DFT results

We ran LDA on HfTaSi2 (P4/mmm) and found that its elastic constant C13 is 41.38 GPa, its elastic constant C33 is 388.8 GPa, its elastic constant C44 is 28.49 GPa, its Poisson's ratio (Hill average) is 0.321, its longitudinal speed of sound in a polycrystal is 4.880 km/s and its transverse speed of sound in a polycrystal is 2.506 km/s. When TiBiFe2O6 (R3) (at 6 GPa) is calculated with r2SCAN (remark: not the ground state), the density of states within about 0.2 eV of the Fermi level is 0.459 states/eV per atom, the spin polarisation near the Fermi level is -100 % and the largest spin moment on one atom is 3.910 μB. We ran PBE+U on Ba₂CrP₂O₉ (P2₁/m) and found that its net magnetic moment is 0.1 μB per atom. We ran PBEsol+D3(BJ) on NaSb (P6₃/mmc) (started as wurtzite) and found that its density of states within about 0.2 eV of the Fermi level is 0.752 states/eV per atom. We ran PBEsol on VTi₃Si₃Ge (Pm) and found that its density is 5.150 g/cm³, its mean distance to the nearest neighbour is 2.546 Å, its lattice constant a is 4.302 Å, its lattice constant b is 3.531 Å, its lattice constant c is 7.472 Å and its β of the conventional cell is 93.34 °. When HgZnSe2 (P3m1) is calculated with SevenNet-l3i5 (machine-learned potential), the shear modulus (Hill average) is 15.80 GPa, the Young's modulus (Hill average) is 42.64 GPa, the elastic constant C11 is 65.83 GPa, the elastic constant C12 is 38.20 GPa, the elastic constant C13 is 32.33 GPa and the elastic constant C33 is 89.66 GPa. When Sn₂GeC (P4̄m2) (at 2 GPa) is calculated with LDA, the calculated band gap is 0.0 eV. When CoRuAl (F4̄3m) is calculated with LAK, the net magnetic moment is 1.0 μB per atom. We ran HSE06@PBE on a two-dimensional crystal of GaSe and found that its electron affinity is 3.2 eV. We ran HSE06@PBE on Zn2SSe (I212121) and found that its calculated band gap is 2.8 eV. We ran PBE on BiTi2SbO6 (Cm) and found that its density of states within about 0.2 eV of the Fermi level is 0.321 states/eV per atom, its spin polarisation near the Fermi level is 60.13 % and its largest spin moment on one atom is 0.652 μB. We ran PBE+D3(BJ) on In₂GaSe₃ (C2/m) (-4.5% biaxial strain in the (001) plane) and found that its lattice constant a is 10.91 Å, its lattice constant b is 3.833 Å, its lattice constant c is 15.48 Å, its density is 5.854 g/cm³, its mean distance to the nearest neighbour is 2.554 Å and its shortest distance from In to its first shell of neighbours is 2.616 Å. We ran PBE on CdSnF₆ (R3̄) (remark: without LO-TO splitting) and found that its highest zone-center phonon frequency is 568 cm⁻¹. We ran r2SCAN on ordered BaZr₀.₅Ti₀.₅O₃ (P4/mmm) (at 4 GPa) and found that its mean electron effective mass is 0.65 electron masses. We ran PBE on a two-dimensional crystal of HfSnSe₂S₂ (+0.8% uniaxial strain in its plane, at right angles to a shortest lattice vector) and found that its energy relative to the unstrained cell is 0.336 meV/atom and its uniaxial stress, positive in tension is 0.361 N/m. We ran PBEsol on LiCo₃O₆ (C2/m) (+2% biaxial strain in the (001) plane) and found that its lattice constant a is 4.913 Å, its lattice constant b is 8.481 Å, its lattice constant c is 5.045 Å, its density is 4.680 g/cm³, its mean distance to the nearest neighbour is 1.900 Å and its shortest distance from Li to its first shell of neighbours is 2.154 Å. When SbIn (C2/m) is calculated with revPBE (remark: without LO-TO splitting), the highest zone-center phonon frequency is 80 cm⁻¹. In experiments on SbIn (zinc blende, F-43m), the highest zone-centre phonon is 180 cm⁻¹ (Raman spectroscopy). We ran LAK on KSrNb₂O₆ (P4/mmm) (remark: doubtful: it includes the strain energy of another functional's geometry) and found that its formation energy is -3.1 eV per atom. We ran PBEsol on MnS (P6₃/mmc) (at 7.5 GPa) and found that its change in volume is -11.23 %. When YSc₂In₂N₅ (Cmcm) is calculated with PBE, the calculated band gap is 0.6 eV. We ran PW91 on SrIr2 (Fd-3m) (+1% biaxial strain in the (001) plane) and found that its volume is 20 Å³ per atom. We ran EAM (force field) on CuAl2-type Ta₂Ni (I4/mcm) and found that its volume is 15 Å³ per atom. Measurements on it find a volume of 15.69 Å³/atom (diffraction). When rock salt TiC is calculated with PBE, the Poisson's ratio (Hill average) is 0.214, the longitudinal speed of sound in a polycrystal is 10.05 km/s, the transverse speed of sound in a polycrystal is 6.063 km/s, the elastic Debye temperature is 920.6 K and the mean Fermi velocity is 5.690 10⁵ m/s. In the lab, it shows a Poisson's ratio of 0.19 (ceramic, 298 K, hot-pressed, pulse echo overlap), a longitudinal speed of sound of 10.09 km/s (ceramic, 96% dense, pulse-echo ultrasonic), a transverse speed of sound of 6.1 km/s (ceramic, 96% dense, pulse-echo ultrasonic) and a Debye temperature of 916 K (single crystal). When Na₅InSe₂S₂ (P2₁) is calculated with r2SCAN, the calculated band gap is 2.3 eV.